{"formula": "orthorhombic Ge1 O6 Si2", "sg": "C222", "xc": "SevenNet-l3i5 (machine-learned potential)", "V/N [Å³ per atom]": 14.9}
{"formula": "TaWMo", "sg": "Amm2", "xc": "EAM (force field)", "V/N [Å³ per atom]": 16.4}
{"formula": "rhombohedral ordered Cd0.5Hg0.5Se0.5Te0.5", "sg": "R3m", "xc": "GGA-PBE", "V/N [Å³ per atom]": 33.7}
{"formula": "tetragonal Cd1 Ga2 Pd1 Sr1", "sg": "P4/nmm", "xc": "PET-OMat-S (machine-learned potential)", "V/N [Å³ per atom]": 22.5}
{"formula": "rock salt ScN", "sg": "Fm-3m", "xc": "GGA-PBE", "V/N [Å³ per atom]": 11.5, "experiment": "volume 11.39 Å³/atom (diffraction)"}
{"formula": "RuCoPdNiSi8", "sg": "Cm", "xc": "GGA-PBE", "V/N [Å³ per atom]": 14.5}
{"formula": "hexagonal Ca1 Pt5", "sg": "P6/mmm", "xc": "r²SCAN", "V/N [Å³ per atom]": 18.2}
{"formula": "monoclinic Al2 As4 Ga1 P2 Sb3", "sg": "Cm", "xc": "MACE-MPA-0 (machine-learned potential)", "V/N [Å³ per atom]": 24.6}
{"formula": "orthorhombic C3 Ta2 V1", "sg": "Immm", "xc": "GGA-PBEsol", "V/N [Å³ per atom]": 10.3}
{"formula": "TaNb3P2N2", "sg": "Pm", "xc": "GGA-PBEsol", "V/N [Å³ per atom]": 13.2}
{"formula": "hexagonal Co1 Fe1", "sg": "P-6m2", "xc": "PET-OMat-S (machine-learned potential)", "V/N [Å³ per atom]": 10.0, "experiment": "Co1 Fe1 (Pm-3m): volume 11.66 Å³/atom (diffraction)"}
{"formula": "YTaGa2As2", "sg": "F222", "xc": "GGA-PBE", "V/N [Å³ per atom]": 18.7}
{"formula": "trigonal Ta1 W2", "sg": "P-3m1", "xc": "EAM (force field)", "V/N [Å³ per atom]": 16.5}
{"formula": "LiInTe2", "sg": "P3m1", "xc": "PET-OMat-S (machine-learned potential)", "V/N [Å³ per atom]": 34.1}
{"formula": "tetragonal ordered Hf2.5Ti0.5CrN4", "sg": "I4/mmm", "xc": "PET-OMat-S (machine-learned potential)", "V/N [Å³ per atom]": 10.9}
{"formula": "SnPb3Se4", "sg": "Pm-3m", "xc": "optB88-vdW", "V/N [Å³ per atom]": 29.9}